Formula	Symmetry	Case	Functional	Remark	Bulk modulus B [GPa]	measured
B2 CoAl	Pm-3m	-	rVV10	-	181	bulk modulus 162 GPa
L12 FeNi₃	-	-	r2SCAN+rVV10	-	218	-
monoclinic Ca₄GdO(BO₃)₃	#8	-	PBE0	-	104	-
Y-124 (Ba₂YCu₄O₈)	-	-	r2SCAN+D4	-	122	bulk modulus 118 GPa (powder, neutron diffraction)
tetragonal zircon BiVO4	I41/amd	-	BLYP, Reuss's bound, as under hydrostatic pressure	-	96	BiVO4 (C2/c): bulk modulus 150 GPa
CeS	Fm-3m	-	vdW-DF-cx	-	98	bulk modulus 82 GPa
delafossite CuCrO₂	-	-	vdW-DF3-opt2	-	155	bulk modulus 156.7 GPa (powder, high-pressure X-ray diffraction)
hawleyite (CdS)	-	geometry optimized with r2SCAN	AFQMC, under hydrostatic pressure	in a supercell of 8 atoms, carried to the infinite crystal by the RPA	66	CdS (P63mc): bulk modulus 64.3 GPa
BaFeSi4O10	P4/ncc	-	vdW-DF3-opt2	-	86	bulk modulus 62 GPa (gillespite I (tetragonal), single crystal, isothermal, static compression)
rock-salt SrO	#225	-	B3LYP	-	88	bulk modulus 91 GPa (NaCl type, mean cation polyhedral modulus, equals crystal's by symmetry)
orthorhombic Mg₁₀Si₃O₁₄(OH)₄	#34	-	revPBE	-	127	Mg10Si3O14(OH)4 (superhydrous phase B, Pnnm): bulk modulus 142.6 GPa (quartz pressure standard, diamond anvil cell)
cubic CeB₆	#221	-	AM05	-	179	bulk modulus 168 GPa (simple cubic hexaboride, 300 K, ultrasound)